Computed values

We ran DFT (LDA) on S1 Se3 Sn2 (space group #156) and found that its mean density of states in a window of roughly ±0.2 eV centred on EF is 0.470 states/eV per atom.
We ran DFT-HSE06 on Ni1 Pd1 Sn4 (space group #123) and found that its calculated band-gap energy is 0.00 eV.
When Ge1 Hf1 Y1 (space group #139) is calculated with MS2, the mean density of states in a window of roughly ±0.2 eV centred on EF is 1.304 states/eV per atom.
We ran DFT-PBEsol on Ge1 Ir1 Ta1 (space group #215) and found that its K0 is 173 GPa.
When Al2 Cu1 (Al2 Cu1 type, I4/mcm) is measured, the band gap is 0 eV (a metal, no gap). When Al2 Cu1 (space group #141) is calculated with N12-SX, the calculated band-gap energy is 0.00 eV.
We ran r2SCAN+rVV10 on Mg1 Pb4 Se2 Te3 (space group #107) and found that its V/N is 30.7 Å³ per atom.
We ran r2SCAN+D3(BJ) on Mo3S4Te2 (space group P3m1) (-3% biaxial strain in the (0001) plane) and found that its strain component in the direction normal to (0001) is 1.071 %.
We ran MACE-MPA-0 (machine-learned potential) on Cu5 Nb1 Ru1 W1 (space group #25) (remark: without LO-TO splitting) and found that its highest Γ-point phonon frequency is 223 cm^-1.
When TiMo4Al (space group C2/m) (-0.75% uniaxial strain along [001]) is calculated with PET-OMat-S (machine-learned potential), the V/N is 15.7 Å³ per atom.
We ran DFT-r2SCAN on Sr2Cu2O5 (space group Pbam) (-2% uniaxial strain along [001]) and found that its mean density of states in a window of roughly ±0.4 eV centred on EF is 0.375 states/eV per atom, its energy relative to the unstrained structure is 2.265 meV/atom and its uniaxial stress σ (positive in tension) is -3.445 GPa.
When scheelite-type lutetium vanadate (-0.8% biaxial strain parallel to (001)) is calculated with DFT-PBEsol, the effective mass of electrons is 2.06 m0.
Experiment gives Nb1 Pt3 (P21/m) a volume of 15.35 Å³/atom (diffraction). When Nb1 Pt3 (space group #221) is calculated with PBEsol+D3(BJ), the V/N is 15.0 Å³ per atom.
When Cl6 K1 Rb1 Zr1 (space group #82) is calculated with DFT-PBEsol, the polycrystalline shear modulus in the Voigt-Reuss-Hill approximation is 4.20 GPa, the E_Hill is 11.15 GPa, the stiffness matrix element C11 is 19.02 GPa, the stiffness matrix element C12 is 5.29 GPa and the stiffness matrix element C13 is 7.84 GPa.
We ran DFT-HSE06 on Cd1 Te3 Zn2 (space group #156) and found that its formation enthalpy is -0.59 eV per atom.
When In3 Sc1 Zr2 (space group #65) is calculated with MACE-MPA-0 (machine-learned potential), the polycrystalline shear modulus in the Voigt-Reuss-Hill approximation is 44.64 GPa, the E_Hill is 114.2 GPa, the ν_VRH is 0.280, the longitudinal acoustic velocity (polycrystalline average) is 4.527 km/s, the vt (polycrystal) is 2.504 km/s and the elastic Debye temperature θD is 295.4 K.
When Cu8In3Sn (space group R3m) is calculated with DFT-PBEsol, the K0 is 118 GPa.
When trilead tetraoxide (space group #55) (-0.5% uniaxial strain parallel to [100]) is calculated with DFT-r2SCAN, the effective mass of electrons is 0.55 m0.
When Br2 Cl4 Ge3 (space group #164) is calculated with LDA (VWN), the effective mass of electrons is 0.50 m0.
When Co4 Fe3 Pd1 (space group #187) is calculated with OFR2, the mean density of states in a window of roughly ±0.2 eV centred on EF is 1.158 states/eV per atom, the spin polarization near EF is -74.84 % and the highest spin moment of any atom is 2.619 Bohr magnetons.
We ran DFT-PBEsol on Cd3 Mg2 O6 Zn1 (space group #10) (remark: without LO-TO splitting) and found that its highest Γ-point phonon frequency is 526 cm^-1.
As measured, unstrained Cu2ZnSiTe4 (stannite, I-42m) has a density of 5.77 g/cm³ (300 K, X-ray). As measured, unstrained Cu2ZnSiTe4 (tetragonal, I-42m) has a = 5.98, c = 11.78 Å. When stannite Cu2ZnSiTe4 (+0.8% biaxial strain parallel to (001)) is calculated with DFT-HSE06, the a is 6.041 Å, the unit cell dimension c is 11.87 Å, the mass density is 5.604 g cm⁻³, the average nearest-neighbour interatomic distance is 2.574 Å, the shortest Zn–X distance (X in the first shell) is 2.699 Å and the longest Zn bond length in the first coordination shell is 2.699 Å.
When Nb1 O6 Pb1 Sn2 (space group #99) is calculated with DFT-r2SCAN, the mass density is 7.207 g cm⁻³, the average nearest-neighbour interatomic distance is 2.080 Å, the a is 4.021 Å, the unit cell dimension c is 9.027 Å and the ⟨dNN⟩ (Nb site, 5-fold coordination) is 1.995 Å.
We ran DFT (LDA) on Co1 H6 K2 Ni1 (space group #164) and found that its total magnetic moment per atom is 0.03 μB per atom.
When SrB6 (space group Pm-3m) (-1.5% uniaxial strain along [110]) is calculated with DFT-PBEsol (remark: without LO-TO splitting), the highest Γ-point phonon frequency is 1237 cm^-1.